Calculated properties

DFT (r2SCAN) gives FePd₃(103) (No. 123) a workfunction of 4.76 eV.
an estimate of Ce³⁺'s light (PBEsol ΔSCF and a learned potential's force constants) predicts that NaYZn(SO₄)₃ (No. 161) has an estimated Stokes shift of the Ce³⁺ emission of 0.24 eV and an est. emission FWHM per band (Ce³⁺ doublet, 300 K) of 199 meV.
DFT (r2SCAN) predicts that Mn₂FeNi₆Ir₃ (No. 164) has a ρ of 12.39 g cm⁻³, an E_hull (compound itself excluded from the hull) of 47 meV per atom, a cohesive energy E_c of 5.19 eV atom⁻¹ and an electronic density of states at the Fermi level N(E_F) of 0.44 per eV per atom.
DFT (r2SCAN) gives La₂Hf₃NTe₂ (No. 139) a formation energy of -1.26 eV atom⁻¹.
DFT (r2SCAN) gives SmAu₂Si₂(103) (No. 139) a specific surface energy of 0.92 J/m².
DFT (r2SCAN) predicts that a neutral vacancy on the iron sublattice in MnFe₅Si₄ (No. 166) (Fe-rich) has an E_f of 0.64 eV.
HSEsol predicts that ZnAl₄SiAs₆ (No. 122) has a net spin moment of 0.00 μB/atom.
DFT (r2SCAN) gives ZrIrPt₂ (No. 123) an elastic shear modulus of 127 GPa and an elastic modulus (E) of 326 GPa.
DFT (r2SCAN) predicts that Y2MgGeO6 (P21/c) has a ρ of 5.63 g cm⁻³, an E_hull (compound itself excluded from the hull) of -5 meV per atom and a cohesive energy E_c of 6.23 eV atom⁻¹.
DFT (r2SCAN) predicts that Hf₄TaIr₂Cu₃Al₂Sn₃ (No. 5) has a formation energy of -0.50 eV atom⁻¹.
DFT (r2SCAN) predicts that Pb₂As₂O₇ (No. 74) has a volume per atom of 12.2 A^3/atom.
hybrid DFT (HSE06) predicts that LuYO₂(O₂) (No. 11) has a calculated E_gap of 5.85 eV.